crystal & symmetry & system & method & remark & result & observed \\
\hline
tetragonal strontium copper oxide SrCu₂O₂ & I4₁/amd, #141 & -1% uniaxial strain along [001] & r2SCAN+D4 & - & volume 14.4 Å³ per atom & - \\
hexagonal barium calcium chloride Ba₂CaCl₆ & P-62m, #189 & - & PET-OMat-S (machine-learned potential) & - & bulk modulus 36 GPa & - \\
monoclinic LuBrI₂ & P2₁/m, #11 & - & PET-OMat-S (machine-learned potential) & doubtful: it relaxed to a cell whose proportions differ from the given one's by over 8% & volume 45.9 Å³ per atom & - \\
tetragonal strontium gallium silicide SrGa₃Si & I4mm, #107 & - & LAK & - & calculated band gap 0.00 eV & - \\
Al7AsSb6 & R3m & - & r2SCAN & - & mean electron effective mass 0.17 electron masses & - \\
orthorhombic P & Amm2, #38 & -2% biaxial strain in the (001) plane & rev-vdW-DF2 & - & calculated smallest direct gap 0.779 eV & unstrained P (black phosphorus, Cmce): band gap 0.3 eV (bulk) \\
CaTe & Pm-3m & - & GW (G₀W₀@HSE06) & - & calculated smallest direct gap 0.924 eV & - \\
orthorhombic titanium vanadium tungsten nitride TiVW₂N₄ & Pmm2, #25 & - & MACE-MPA-0 (machine-learned potential) & - & formation energy -0.77 eV per atom & - \\
tetragonal Rb₂CdF₂Br₂ & I4/mmm, #139 & on the lattice of Rb2CdF2Cl2 & PBEsol & - & lowest optical phonon at the zone centre (negative if imaginary) 45.50 cm⁻¹; mean electronic relative permittivity 3.079; long-wavelength refractive index (mean over directions) 1.755; birefringence (extraordinary less ordinary index) 0.099 & - \\
rhombohedral HgCd₄STe₄ & R3m, #160 & -0.8% biaxial strain in the (0001) plane & Stillinger-Weber (force field) & - & energy relative to the unstrained cell 1.112 meV/atom; mean in-plane stress, positive in tension -0.704 GPa & - \\
wurtzite AlP & - & +2% biaxial strain in the (0001) plane & PBEsol & - & volume 21.1 Å³ per atom & - \\
trigonal titanium molybdenum tantalum selenide TiMoTaSe₆ & P3m1, #156 & - & r2SCAN+rVV10 & - & density of states within about 0.2 eV of the Fermi level 0.446 states/eV per atom & - \\
cubic Mn-Rh compound MnRh & Pm-3m, #221 & +0.8% biaxial strain in the (110) plane & r2SCAN & - & volume 13.9 Å³ per atom & unstrained MnRh (Pm-3m): volume 14.10 Å³/atom (diffraction) \\
IrPt3Rh4 & R-3m & - & mBEEF & - & volume 13.9 Å³ per atom & - \\
orthorhombic iron boride FeB & Cmcm, #63 & +6.75% shear strain between [100] and [001] & BEEF-vdW & - & density of states within about 0.2 eV of the Fermi level 0.714 states/eV per atom; mean Fermi velocity 3.009 10⁵ m/s; spin polarisation near the Fermi level -45.70 %; largest spin moment on one atom 1.600 μB; energy relative to the unstrained cell 23.80 meV/atom; shear stress 13.97 GPa & unstrained FeB (Pnma): ordered moment 1.1 μB (for Fe, 4 K, magnetisation) \\
Pt3Sb & P63/mmc & - & SevenNet-0 (machine-learned potential) & - & volume 17.2 Å³ per atom & - \\
ScZnAlO4 & R3m & +2.4% uniaxial strain along [0001], other dimensions held & DD-RSH-CAM & - & calculated band gap 6.39 eV & - \\
BaAsF & Cmcm & +1% biaxial strain in the (001) plane & SG4 & - & volume 23.5 Å³ per atom & - \\
A15 Nb₃Au & - & +1% biaxial strain in the (110) plane & HSE06 & - & calculated band gap 0.00 eV & unstrained Nb3Au (Pm-3n): band gap 0 eV (a metal, no gap) \\
Au4CuAl & Cmmm & - & PBEsol & - & resistivity at 300 K 8.1 μΩ cm & - \\
tetragonal KAg₂SbSe₄ & I-42m, #121 & - & HSE06 & - & volume 29.7 Å³ per atom & - \\
monoclinic Ag₂HgSnSTe₃ & Cm, #8 & - & PBEsol & without LO-TO splitting & highest zone-center phonon frequency 288 cm⁻¹ & - \\
tetragonal YCo₂SiP & I4mm, #107 & - & r2SCAN+rVV10 & - & net magnetic moment 0.26 μB per atom & - \\
Au2CdI4 & I-42m & on the lattice of Ag2CdI4 & PBEsol & without LO-TO splitting & highest zone-center phonon frequency 140 cm⁻¹ & - \\